Simulation summary

SnAl2Te in I-42d | r²SCAN+rVV10 | aa component of the lattice thermal conductivity tensor at 300 K (BTE with r2SCAN force constants): 19.28 W/mK | lattice thermal conductivity along the b axis at 300 K (BTE, r2SCAN): 19.28 W/mK | c-axis lattice thermal conductivity at 300 K from the Boltzmann transport equation with r2SCAN: 16.67 W/mK | phonon MFP at 50% of cumulative κL at 300 K from the Boltzmann transport equation with r2SCAN: 251.5 nm | isotropic average of the lattice thermal conductivity tensor at 300 K without isotopic disorder (phonon Boltzmann equation, r2SCAN meta-GGA): 19.54 W/mK | Γ_4ph/Γ_total of heat-carrying phonons at 300 K (r2SCAN, BTE): 14.4 %
Sc3BO6 in Pnma, temperature: 300 | Boltzmann equation in the hybrid HSE06 | orientation-averaged phonon thermal conductivity at 300 K calculated with the HSE06 hybrid functional: 8.06 W/mK | lowest directional lattice thermal conductivity at 300 K from the Boltzmann transport equation with HSE06: 7.56 W/mK | HSE06 Boltzmann-transport lattice thermal conductivity anisotropy (highest/lowest direction) at 300 K: 1.18 | mean relative phonon linewidth at 300 K (BTE, HSE06): 1.35 % | fractional contribution of the wave-like channel to κph at T = 300 K (BTE, HSE06 force constants): 8.02 %
HgHo2 in Pnma | rev-vdW-DF2 | ρ: 11.13 g cm⁻³ | energy relative to competing phases: -43 meV atom⁻¹ | total density of states (TDOS) at EF: 0.38 per eV per atom
SnCaN2 in Pna21 | HSE06 | net magnetic moment μ: 0.00 μB/atom
defect chalcopyrite zinc gallium selenide in I-4 | the study of doping limits (r²SCAN+rVV10, against HSE06's band edges) | p-type doping limit relative to the valence band maximum: 0.64 eV | depth of the n-type pinning level below the bottom of the conduction band: 0.52 eV
Hf2ON2 in P1 | HSE06 | static dielectric constant ε0: 23.2
Pd2Mg5Ba in Immm | r²SCAN+rVV10 | V/N: 23.6 Å³ per atom
GaC3NH12(01-12) surface in R3m | r²SCAN+rVV10 (remark: may be polar) | E_surf: 0.28 J/m2
wurtzite magnesium telluride | HSE06 | static dielectric constant ε0: 7.4 [expt.: static permittivity 6.1 (β, wurtzite)]
AgGa5S8 in P-42m | Boltzmann equation in the hybrid HSE06 | fractional contribution of the wave-like channel to κph at T = 300 K (BTE, HSE06 force constants): 3.57 % | HSE06 Boltzmann-transport lattice thermal conductivity anisotropy (highest/lowest direction) at 300 K: 3.05 | phonon thermal conductivity κph at 300 K in the direction of poorest heat conduction, calculated with HSE06: 1.76 W/mK | mean relative phonon linewidth at 300 K (BTE, HSE06): 1.85 % | average lattice thermal conductivity at 300 K from the Boltzmann transport equation (HSE06): 4.17 W/mK
Zn4SeS3 in P-43m | HSE06 | computed minimum direct energy gap: 3.03 eV
wurtzite beryllium selenide | a thermal average over PBEsol's bands (fitted to HSE06's, with spin-orbit coupling) | HSE06 hole conductivity mass m*_cond: 0.605 m_e
Si2BP in I-42d, (111) surface | r2SCAN (remark: may be polar) | E_surf: 1.86 J/m2
TaCr2 in P63/mmc | r2SCAN | enthalpy of formation: 0.07 eV/atom [expt.: TaCr2 (Fd-3m): formation enthalpy -27 kJ/mol (at 298 K, from earlier thermochemical measurements)]
Fe5Co2 in R-3m, (11-20) surface | r²SCAN+rVV10 | WF: 5.00 eV
Ga3O3N(10-10) surface in R-3m | r2SCAN | ionization potential (IP): 7.01 eV
Sr2CuGeSi2 in Fmmm | r2SCAN | compression modulus: 64 GPa
CdAlSbTe in R3m | HSE06 | computed minimum direct energy gap: 1.78 eV | computed band-gap energy (incl. SOC): 1.52 eV
CdBeSi2Sb4 in I-4 | r2SCAN | enthalpy of formation: 0.05 eV/atom
AgTmTe2 in P3m1 | r2SCAN | enthalpy of formation: -1.04 eV/atom
platinum ditelluride in P-3m1 | r²SCAN, from the Fermi surface | average plasma frequency (r2SCAN): 4.43 eV [expt.: plasma energy 3.43 eV (in the basal plane, at 10 K, from infrared reflectivity, on a single crystal)]
hcp Cd in P63/mmc | PBEsol | Allen–Dynes logarithmic average frequency: 6.3 meV | London penetration depth λL in the clean limit: 30 nm | clean-limit coherence length: 8255 nm | λ × mean-squared phonon energy: 31 meV²
CdHgMg2Se4 in I-42m | r²SCAN+rVV10 with independent particles and HSE06's gap | spread in the absorption edge across light polarizations: 0.15 eV | independent-particle electronic dielectric constant: 5.73 | theoretical maximum solar cell efficiency for a film 500 nm thick: 21.6 % | absorption coefficient at 589 nm: 2.01 per μm
La2Zn2O5 in Pnma | r2SCAN | net magnetic moment μ: 0.00 μB/atom